Simulation summary

* elpasolite Cs2NaLaF6: DFT (r2SCAN) calculated min. direct gap 7.67 eV
* Ag5VS4Cl2 (space group Amm2): hybrid DFT (HSE06) calculated min. direct gap 1.22 eV
* LiGa2SbO6 (space group R3): hybrid DFT (HSE06) calculated min. direct gap 4.43 eV
* Cu2ZrCl6 (space group P-3): hybrid DFT (HSE06) calculated min. direct gap 3.08 eV
* Na2ZrSe3 (space group C2/m): hybrid DFT (HSE06) calculated min. direct gap 2.26 eV
* Cs2HfF6 (space group P-3m1): PBE0 calculated min. direct gap 10.15 eV, mass density 5.02 g cm⁻³
* UO3 (space group Cmmm): r2SCAN+rVV10 calculated min. direct gap 2.16 eV; vs lab value: UO3 (P21): band gap 2.17 eV (experimental value quoted from Idriss)
* KReO4 (space group I41/a): hybrid DFT (HSE06) calculated min. direct gap 5.65 eV
* MgIn2SnP4 (space group Pmn21): hybrid DFT (HSE06) calculated min. direct gap 1.87 eV
* RbAg3Se2 (space group C2/m): hybrid DFT (HSE06) calculated min. direct gap 0.87 eV
* cristobalite-type BAsO4 (space group I-4): hybrid DFT (HSE06) calculated min. direct gap 7.30 eV
* K5CuSb2 (space group P6_3/mmc): hybrid DFT (HSE06) calculated min. direct gap 1.22 eV
* monoclinic Zn3(BO3)2: DFT (r2SCAN) calculated min. direct gap 3.62 eV
* LuBO3 (space group C2/m): hybrid DFT (HSE06) calculated min. direct gap 6.31 eV
* Bi2Se3 (space group C2/m): r2SCAN+rVV10 calculated min. direct gap 1.33 eV; vs lab value: Bi2Se3 (tetradymite, R-3m): band gap 0.27 eV (298 K)
* Dion–Jacobson layered perovskite CsBa2Nb3O10: hybrid DFT (HSE06) calculated min. direct gap 3.19 eV
* ZnP2S3 (space group P3): hybrid DFT (HSE06) calculated min. direct gap 3.60 eV
* SrGeS2 (space group P21/c): r2SCANh calculated min. direct gap 2.32 eV, mass density 3.75 g cm⁻³
* MgMoO4 (space group I4_1/amd): DFT (r2SCAN) calculated min. direct gap 4.12 eV; vs lab value: MgMoO4 (C2/m): band gap 4.97 eV (single crystal, optical absorption edge)
* SbBr3 (space group R-3): HSE06+D3 calculated min. direct gap 3.40 eV, mass density 4.36 g cm⁻³, formation energy with respect to competing phases 22 meV/atom; vs lab value: SbBr3 (phase not stated): density 4.3 g/cm³ (298 K)
* NaCuO2 (space group C2/m): hybrid DFT (HSE06) calculated min. direct gap 2.98 eV, mass density 4.26 g cm⁻³, formation energy with respect to competing phases 5 meV/atom
* Rb3V5O14 (space group P31m): DFT (r2SCAN) calculated min. direct gap 2.54 eV
* LiSbO3 (space group Pnna): hybrid DFT (HSE06) calculated min. direct gap 4.28 eV
* Rb2AtI6Br (space group P1): hybrid DFT (HSE06) calculated min. direct gap 2.36 eV